La2RuAg [P21/m]
functional: PET-OMat-S (machine-learned potential)
arithmetic mean of the Voigt and Reuss shear moduli: 13.57 GPa
isotropic Young's modulus in the Voigt–Reuss–Hill (VRH) scheme: 36.95 GPa
frequency of the highest optical mode at Γ in the computed cell: 139.7 cm⁻¹
ν_VRH: 0.362
longitudinal sound speed in the polycrystalline material: 2.883 km/s
polycrystalline transverse sound velocity: 1.341 km/s

InTlSr₂Cl₂Br₄ [No. 6]
functional: PET-OMAD-S (machine-learned potential)
arithmetic mean of the Voigt and Reuss shear moduli: 6.35 GPa
isotropic Young's modulus in the Voigt–Reuss–Hill (VRH) scheme: 16.72 GPa
frequency of the highest optical mode at Γ in the computed cell: 183.1 cm⁻¹
excess enthalpy over a mechanical mixture of P21/m SrInClBr₂ and P21/m SrTlClBr₂: -0.063 meV/atom
ν_VRH: 0.318
longitudinal sound speed in the polycrystalline material: 2.311 km/s

Sn₃Se₂Te [No. 11]
functional: MACE-MPA-0 (machine-learned potential)
arithmetic mean of the Voigt and Reuss shear moduli: 19.58 GPa
isotropic Young's modulus in the Voigt–Reuss–Hill (VRH) scheme: 50.70 GPa
ν_VRH: 0.295
longitudinal sound speed in the polycrystalline material: 3.329 km/s
polycrystalline transverse sound velocity: 1.796 km/s
Debye characteristic temperature from elastic data: 193.7 K

Y2Ni8SnGe [Immm]
functional: PET-OMat-S (machine-learned potential)
arithmetic mean of the Voigt and Reuss shear moduli: 60.77 GPa
isotropic Young's modulus in the Voigt–Reuss–Hill (VRH) scheme: 159.0 GPa
frequency of the highest optical mode at Γ in the computed cell: 312.2 cm⁻¹
excess enthalpy over a mechanical mixture of Cmmm YNi₄Sn and Cmmm YNi₄Ge: 4.828 meV/atom
ν_VRH: 0.308
longitudinal sound speed in the polycrystalline material: 5.259 km/s

AlZnY₂ [No. 123]
functional: PET-OMAD-S (machine-learned potential)
arithmetic mean of the Voigt and Reuss shear moduli: 34.50 GPa
isotropic Young's modulus in the Voigt–Reuss–Hill (VRH) scheme: 86.85 GPa
total-energy difference E − E_Fm3̄m: -2.18 meV/atom
ν_VRH: 0.259
longitudinal sound speed in the polycrystalline material: 4.587 km/s
polycrystalline transverse sound velocity: 2.617 km/s

Cs2POF5 [I4mm]
functional: DFT (PBEsol)
arithmetic mean of the Voigt and Reuss shear moduli: 6.71 GPa
isotropic Young's modulus in the Voigt–Reuss–Hill (VRH) scheme: 17.99 GPa
elastic stiffness constant C11: 27.10 GPa
elastic stiffness constant C12: 14.37 GPa
elastic stiffness constant C13: 14.53 GPa

ZnHgMg₂Se₄ [No. 121]
functional: PET-MAD-S 1.6+D3(BJ) (machine-learned potential)
arithmetic mean of the Voigt and Reuss shear moduli: 18.98 GPa
isotropic Young's modulus in the Voigt–Reuss–Hill (VRH) scheme: 50.76 GPa
elastic stiffness constant C11: 67.84 GPa
elastic stiffness constant C12: 44.79 GPa
elastic stiffness constant C13: 44.36 GPa
elastic stiffness constant C33: 65.06 GPa

AlRh [No. 123]
functional: PET-OMAD-S (machine-learned potential)
arithmetic mean of the Voigt and Reuss shear moduli: 99.11 GPa
isotropic Young's modulus in the Voigt–Reuss–Hill (VRH) scheme: 253.3 GPa
frequency of the highest optical mode at Γ in the computed cell: 328.5 cm⁻¹
ν_VRH: 0.278
longitudinal sound speed in the polycrystalline material: 6.258 km/s
polycrystalline transverse sound velocity: 3.469 km/s

LiTeO3F [C2/m]
functional: rVV10
arithmetic mean of the Voigt and Reuss shear moduli: 11.10 GPa
isotropic Young's modulus in the Voigt–Reuss–Hill (VRH) scheme: 28.50 GPa
ν_VRH: 0.284

Au₆PdAl [No. 139]
functional: EAM (force field)
arithmetic mean of the Voigt and Reuss shear moduli: 29.62 GPa
isotropic Young's modulus in the Voigt–Reuss–Hill (VRH) scheme: 83.50 GPa
elastic stiffness constant C11: 175.8 GPa
elastic stiffness constant C12: 141.6 GPa
elastic stiffness constant C13: 143.6 GPa
elastic stiffness constant C33: 177.0 GPa

CrP2 [P63/mmc]
functional: DFT (PBEsol)
arithmetic mean of the Voigt and Reuss shear moduli: 74.67 GPa
isotropic Young's modulus in the Voigt–Reuss–Hill (VRH) scheme: 192.4 GPa
elastic stiffness constant C11: 185.4 GPa
elastic stiffness constant C12: 106.0 GPa
elastic stiffness constant C13: 98.57 GPa

K4Br2IClF4 [Amm2]
functional: SevenNet-l3i5 (machine-learned potential)
arithmetic mean of the Voigt and Reuss shear moduli: 5.93 GPa
isotropic Young's modulus in the Voigt–Reuss–Hill (VRH) scheme: 15.74 GPa
ν_VRH: 0.327
longitudinal sound speed in the polycrystalline material: 2.798 km/s
polycrystalline transverse sound velocity: 1.419 km/s
Debye characteristic temperature from elastic data: 159.7 K

rock-salt RbI [Fm-3m]
functional: r2SCAN meta-GGA
arithmetic mean of the Voigt and Reuss shear moduli: 5.52 GPa
isotropic Young's modulus in the Voigt–Reuss–Hill (VRH) scheme: 14.19 GPa
elastic stiffness constant C11: 27.60 GPa
elastic stiffness constant C12: 2.76 GPa
elastic stiffness constant C44: 2.98 GPa
ν_VRH: 0.286
experimental value: shear modulus 5 GPa, Young's modulus 13 GPa (polycrystal, 298 K), C11 25.6 GPa (rock-salt, single crystal, 300 K), C12 3.75 GPa (rock salt, single crystal), C44 2.79 GPa (NaCl type, single crystal, 298 K), Poisson's ratio 0.309 (298.15 K)

L12 Cu₃Fe
functional: SevenNet-0 (machine-learned potential)
remark: not the ground state
arithmetic mean of the Voigt and Reuss shear moduli: 38.53 GPa
isotropic Young's modulus in the Voigt–Reuss–Hill (VRH) scheme: 105.6 GPa
elastic stiffness constant C11: 162.7 GPa
elastic stiffness constant C12: 121.1 GPa
elastic stiffness constant C44: 58.12 GPa
ν_VRH: 0.370

Al₂GaAs₂Sb [No. 156]
functional: DFT (PBEsol)
arithmetic mean of the Voigt and Reuss shear moduli: 34.87 GPa
isotropic Young's modulus in the Voigt–Reuss–Hill (VRH) scheme: 88.22 GPa
elastic stiffness constant C11: 113.4 GPa
elastic stiffness constant C12: 39.04 GPa
elastic stiffness constant C13: 32.95 GPa
elastic stiffness constant C33: 126.2 GPa

CaHe₂ZrF₆ [No. 225]
functional: DFT (PBEsol)
arithmetic mean of the Voigt and Reuss shear moduli: 24.26 GPa
isotropic Young's modulus in the Voigt–Reuss–Hill (VRH) scheme: 64.05 GPa
elastic stiffness constant C11: 153.3 GPa
elastic stiffness constant C12: 12.33 GPa
elastic stiffness constant C44: 9.55 GPa

orthorhombic CdP₂
functional: r2SCAN meta-GGA
arithmetic mean of the Voigt and Reuss shear moduli: 30.44 GPa
isotropic Young's modulus in the Voigt–Reuss–Hill (VRH) scheme: 78.63 GPa
ν_VRH: 0.291
longitudinal sound speed in the polycrystalline material: 5.002 km/s
polycrystalline transverse sound velocity: 2.714 km/s

Al₅Nb [No. 38]
functional: PET-OMAD-S (machine-learned potential)
arithmetic mean of the Voigt and Reuss shear moduli: 52.54 GPa
isotropic Young's modulus in the Voigt–Reuss–Hill (VRH) scheme: 134.5 GPa
ν_VRH: 0.280
longitudinal sound speed in the polycrystalline material: 6.642 km/s
polycrystalline transverse sound velocity: 3.673 km/s
Debye characteristic temperature from elastic data: 481.6 K

Cd₃BeSeTe₃ [No. 160]
functional: SevenNet-0 (machine-learned potential)
arithmetic mean of the Voigt and Reuss shear moduli: 8.02 GPa
isotropic Young's modulus in the Voigt–Reuss–Hill (VRH) scheme: 22.56 GPa
elastic stiffness constant C11: 45.81 GPa
elastic stiffness constant C12: 36.78 GPa
elastic stiffness constant C13: 30.44 GPa
elastic stiffness constant C33: 79.13 GPa

Cu₃Ti₂Hf [No. 164]
functional: PET-OMat-S (machine-learned potential)
arithmetic mean of the Voigt and Reuss shear moduli: 33.94 GPa
isotropic Young's modulus in the Voigt–Reuss–Hill (VRH) scheme: 93.17 GPa
elastic stiffness constant C11: 181.2 GPa
elastic stiffness constant C12: 91.58 GPa
elastic stiffness constant C13: 88.41 GPa
elastic stiffness constant C33: 197.2 GPa

Cd₇S₂Se₃Te₂ [No. 160]
functional: DFT (PBEsol)
arithmetic mean of the Voigt and Reuss shear moduli: 14.97 GPa
isotropic Young's modulus in the Voigt–Reuss–Hill (VRH) scheme: 40.83 GPa
elastic stiffness constant C11: 74.10 GPa
elastic stiffness constant C12: 39.36 GPa
elastic stiffness constant C13: 35.32 GPa
elastic stiffness constant C33: 80.88 GPa

TlGa3Al2As6 [P3m1]
functional: SevenNet-0 (machine-learned potential)
arithmetic mean of the Voigt and Reuss shear moduli: 21.97 GPa
isotropic Young's modulus in the Voigt–Reuss–Hill (VRH) scheme: 58.26 GPa
elastic stiffness constant C11: 85.97 GPa
elastic stiffness constant C12: 40.55 GPa
elastic stiffness constant C13: 38.63 GPa
elastic stiffness constant C33: 95.18 GPa

Cd5S2SeTe2 [R3m]
functional: Stillinger-Weber (force field)
arithmetic mean of the Voigt and Reuss shear moduli: 26.70 GPa
isotropic Young's modulus in the Voigt–Reuss–Hill (VRH) scheme: 67.89 GPa
elastic stiffness constant C11: 83.13 GPa
elastic stiffness constant C12: 31.48 GPa
elastic stiffness constant C13: 30.14 GPa
elastic stiffness constant C33: 95.94 GPa

AuMn₂Ge [No. 123]
functional: PET-OMat-S (machine-learned potential)
arithmetic mean of the Voigt and Reuss shear moduli: 35.20 GPa
isotropic Young's modulus in the Voigt–Reuss–Hill (VRH) scheme: 91.19 GPa
elastic stiffness constant C11: 94.23 GPa
elastic stiffness constant C12: 56.99 GPa
elastic stiffness constant C13: 60.74 GPa
elastic stiffness constant C33: 133.2 GPa

Rb₂Sb₂STeSe₂ [No. 1]
functional: PET-OMAD-S (machine-learned potential)
arithmetic mean of the Voigt and Reuss shear moduli: 5.97 GPa
isotropic Young's modulus in the Voigt–Reuss–Hill (VRH) scheme: 15.56 GPa
frequency of the highest optical mode at Γ in the computed cell: 315.3 cm⁻¹
ν_VRH: 0.303
longitudinal sound speed in the polycrystalline material: 2.244 km/s
polycrystalline transverse sound velocity: 1.193 km/s

Ag₂YLiP₂ [No. 164]
functional: MACE-MPA-0 (machine-learned potential)
arithmetic mean of the Voigt and Reuss shear moduli: 36.68 GPa
isotropic Young's modulus in the Voigt–Reuss–Hill (VRH) scheme: 96.51 GPa
elastic stiffness constant C11: 155.8 GPa
elastic stiffness constant C12: 73.43 GPa
elastic stiffness constant C13: 47.92 GPa
elastic stiffness constant C33: 140.4 GPa

Ca2Mg4PdPt3 [Amm2]
functional: PET-OMat-S (machine-learned potential)
arithmetic mean of the Voigt and Reuss shear moduli: 22.86 GPa
isotropic Young's modulus in the Voigt–Reuss–Hill (VRH) scheme: 61.76 GPa
frequency of the highest optical mode at Γ in the computed cell: 330.8 cm⁻¹
excess enthalpy over a mechanical mixture of I4/mmm CaMg₂Pt₂ and I4/mmm CaMg₂Pd₂: 0.464 meV/atom
ν_VRH: 0.351
longitudinal sound speed in the polycrystalline material: 3.813 km/s

ordered In₀.₂Ga₀.₈As [No. 160]
functional: PET-OMat-S (machine-learned potential)
arithmetic mean of the Voigt and Reuss shear moduli: 33.43 GPa
isotropic Young's modulus in the Voigt–Reuss–Hill (VRH) scheme: 83.61 GPa
elastic stiffness constant C11: 104.6 GPa
elastic stiffness constant C12: 33.18 GPa
elastic stiffness constant C13: 27.69 GPa
elastic stiffness constant C33: 116.4 GPa

SnBaNa₂Br₆ [No. 146]
functional: MACE-MPA-0 (machine-learned potential)
arithmetic mean of the Voigt and Reuss shear moduli: 5.80 GPa
isotropic Young's modulus in the Voigt–Reuss–Hill (VRH) scheme: 15.45 GPa
elastic stiffness constant C11: 24.60 GPa
elastic stiffness constant C12: 13.70 GPa
elastic stiffness constant C13: 11.20 GPa
elastic stiffness constant C33: 19.09 GPa

In₃VO₄Cl₄ [No. 42]
functional: HSE06+D3(BJ)
arithmetic mean of the Voigt and Reuss shear moduli: 27.31 GPa
isotropic Young's modulus in the Voigt–Reuss–Hill (VRH) scheme: 67.43 GPa
maximum local spin moment: 1.647 μB
ν_VRH: 0.235

Sb₄Se₄Br₃Cl [No. 156]
functional: PET-OMat-S+D3(BJ) (machine-learned potential)
arithmetic mean of the Voigt and Reuss shear moduli: 11.11 GPa
isotropic Young's modulus in the Voigt–Reuss–Hill (VRH) scheme: 28.40 GPa
elastic stiffness constant C11: 54.38 GPa
elastic stiffness constant C12: 18.70 GPa
elastic stiffness constant C13: 10.62 GPa
elastic stiffness constant C33: 23.30 GPa

LaPtSb [P63/mmc]
functional: SevenNet-0 (machine-learned potential)
arithmetic mean of the Voigt and Reuss shear moduli: 23.98 GPa
isotropic Young's modulus in the Voigt–Reuss–Hill (VRH) scheme: 65.67 GPa
elastic stiffness constant C11: 165.4 GPa
elastic stiffness constant C12: 119.9 GPa
elastic stiffness constant C13: 49.52 GPa
elastic stiffness constant C33: 81.01 GPa